ScTlGeI6 in P312 by CAM-B3LYP → calculated smallest direct gap 5.796 eV
cubic rubidium borohydride in F-43m, cubic by HSE06 → calculated smallest direct gap 7.479 eV
Sc2ZnGeO6 in R3, rhombohedral by DD-PBE0 → calculated smallest direct gap 5.895 eV
Hg2Zn4SeTe5 in P3m1, trigonal by r2SCAN → calculated smallest direct gap 0.218 eV
CuInSSe in I212121, orthorhombic by HSE06 → calculated smallest direct gap 1.065 eV; vs measured: CuInSSe (alloy, I-42d): band gap 1.2 eV
ordered Si0.25Ge0.75 in R3m, rhombohedral by HISS → calculated smallest direct gap 1.454 eV
6H-SiC in P63mc by GW (G0W0 from r2SCAN) → calculated smallest direct gap 4.304 eV; vs measured: SiC (3C, F-43m): smallest direct gap 6.0 eV (298 K)
Mg3Cd3Se5Te in P3m1, -2.4% uniaxial strain along [0001], other dimensions held by mBJ → calculated smallest direct gap 1.773 eV
CaCdAsCl in R-3m, rhombohedral by B3LYP → calculated smallest direct gap 2.211 eV
2H-tungsten disulfide in P63/mmc, hexagonal, uniaxial ε_[1-100] = -4.5%, ε_⊥ = 0 by LDA → calculated smallest direct gap 2.093 eV; vs measured: unstrained WS2 (P63/mmc): smallest direct gap 2.0 eV (300 K, A exciton transition energy, exciton binding not added)
Sr2Sb2O2S3 in C2/m, +1.2% biaxial strain in the (001) plane by HSE06 → calculated smallest direct gap 1.698 eV; vs measured: unstrained Sr2Sb2O2S3 (P21/c): band gap 2.44 eV (powder, diffuse reflectance)
herzenbergite (tin monosulfide) by CAM-B3LYP → calculated smallest direct gap 4.325 eV; vs measured: smallest direct gap 1.3 eV (orthorhombic, bulk)
ordered CaSe0.25Te0.75 in Cmmm, orthorhombic, uniaxial ε_[010] = +3%, ε_⊥ = 0 by HSE06 → calculated smallest direct gap 2.422 eV
YSbOS2 in P4/nmm, tetragonal, using the BiSbOS2 cell parameters by HSE06+D3(BJ) → calculated smallest direct gap 0.239 eV
SrCdAsI in R-3m, rhombohedral, -2% biaxial strain parallel to (0001) by HSE06+D3(BJ) → calculated smallest direct gap 1.840 eV, energy relative to the unstrained cell 6.500 meV/atom, mean in-plane stress, positive in tension -1.752 GPa
magnesium silicide in Fm-3m, cubic, +3% [001]/[110] shear strain by r2SCAN → calculated smallest direct gap 2.299 eV; vs measured: unstrained Mg2Si (Fm-3m): smallest direct gap 2.17 eV (roughly, at 77 K, by reflectivity)
GaAlWO6 in P-31c, trigonal by r2SCAN+D3(BJ) → calculated smallest direct gap 3.132 eV
ordered Ti0.5Zr0.5O2 in Pmc21, orthorhombic, using the TiGeO4 cell parameters by r2SCAN → calculated smallest direct gap 3.758 eV; vs measured: unstrained Ti0.5Zr0.5O2 (alloy, Pbcn): band gap 3.65 eV (diffuse reflectance at room temperature)
MoSnS4 in I-4, tetragonal by TASK → calculated smallest direct gap 0.354 eV
ordered Hg0.25Zn0.75S0.5Se0.5 in P3m1, trigonal by PBEsol → calculated smallest direct gap 0.705 eV
TaNO in C2/m, monoclinic, uniaxial ε_[001] = -4.5%, ε_⊥ = 0 by HSE06 → calculated smallest direct gap 3.587 eV; vs measured: unstrained TaNO (C2/m): smallest direct gap 2.59 eV (powder, optical)
Cu2SiS3 in Imm2, orthorhombic, -2.25% biaxial strain parallel to (010) by DD-PBE0 → calculated smallest direct gap 1.318 eV; vs measured: unstrained Cu2SiS3 (Cc): band gap 2.56 eV (powder)
wurtzite InAs in P63mc, -1% uniaxial strain along [11-20] by HISS → calculated smallest direct gap 0.842 eV, energy relative to the unstrained cell 0.793 meV/atom, uniaxial stress, positive in tension -0.925 GPa; vs measured: InAs (wurtzite, P63mc): band gap 0.48 eV (nanostructure, 10 K, polarized photocurrent spectroscopy)
silver gallium sulfide in R3m, rhombohedral by LDA → calculated smallest direct gap 0.637 eV; vs measured: AgGaS2 (I-42d): band gap 2.7 eV (300 K, thermal gap)